Crystal & Space group & System & Functional & Remark & Result & experiment \\
\hline
AuZn$_3$ intermetallic & R$\bar{3}$m & - & GGA-PBEsol & - & volume 14.9 Å³ per atom & AuZn3 (Pm-3n): volume = 15.43 Å³/atom (diffraction) \\
CoPd$_2$Ni intermetallic & P4/mmm & +1.5% (110) biaxial strain & GGA-PBE & - & density of states within about 0.2 eV of the Fermi level 1.592 states/eV per atom; spin polarisation near the Fermi level -81.10 %; largest spin moment on one atom 1.982 μB; energy relative to the unstrained cell 5.548 meV/atom; mean in-plane stress, positive in tension 4.388 GPa & - \\
ordered Ba$_{1.5}$Sr$_{0.5}$Bi & Immm & -0.75% (010) biaxial strain & DFT-LDA & - & density of states within about 0.2 eV of the Fermi level 0.387 states/eV per atom & - \\
MgNb$_3$ intermetallic & Pm$\bar{3}$n & - & GGA-PBEsol & - & volume 17.8 Å³ per atom & - \\
VO2(B) & C2/m & +1.6% biaxial strain in the (001) plane & PET-OMat-S (machine-learned potential) & - & volume 12.2 Å³ per atom & unstrained VO2 (C2/m): volume = 11.42 Å³/atom (diffraction) \\
ordered W$_{0.25}$Mo$_{0.75}$Te$_2$ & P$\bar{6}$m2 & uniaxial [0001] strain of +3% & rev-vdW-DF2 & - & hole mass (harmonic mean over directions) 0.655 m_e; energy relative to the unstrained cell 2.445 meV/atom; uniaxial stress, positive in tension 1.037 GPa & - \\
AuAg intermetallic & P$\bar{6}$m2 & - & revPBE & - & volume 18.6 Å³ per atom & - \\
TiMoRu$_2$ intermetallic & P4/mmm & - & LAK & doubtful: it includes the strain energy of another functional's geometry & energy of formation -0.30 eV per atom & - \\
NiAl (nickel monoaluminide) & R$\bar{3}$m & +3% (0001) biaxial strain & GGA-PBEsol & - & strain normal to the (0001) plane -1.529 % & - \\
NaCl-type cesium chloride & - & at a pressure of 2 GPa & PBE0@PBE & - & computed smallest direct gap 7.319 eV & CsCl (CsCl type, Pm-3m) at ambient pressure: band gap = 8.3 eV (mostly low-temperature values) \\
PbS2 & I4/mcm & - & SevenNet-l3i5 (machine-learned potential) & - & volume 24.3 Å³ per atom & - \\
ordered GaP$_{0.75}$As$_{0.25}$ & Amm2 & at a pressure of 3 GPa & GGA-PBE & - & longest distance from As to its first shell of neighbours 2.425 Å; change in volume -3.720 % & - \\
ruthenium germanide RuGe$_2$ & Cmce & - & DFT-LDA & - & density of states within about 0.4 eV of the Fermi level 0.602 states/eV per atom & - \\
RuCr2MoN4 & Pmm2 & on the lattice of NbCr2MoN4 & PW91 & - & density of states within about 0.2 eV of the Fermi level 0.642 states/eV per atom & - \\
niobium titanium nitride Nb$_3$TiN$_4$ & P$\bar{6}$m2 & - & RPBE & doubtful: it includes the strain energy of another functional's geometry & energy of formation -1.24 eV per atom & - \\
Au$_3$In intermetallic & P$\bar{3}$m1 & - & vdW-DF & - & energy of formation 0.02 eV per atom & - \\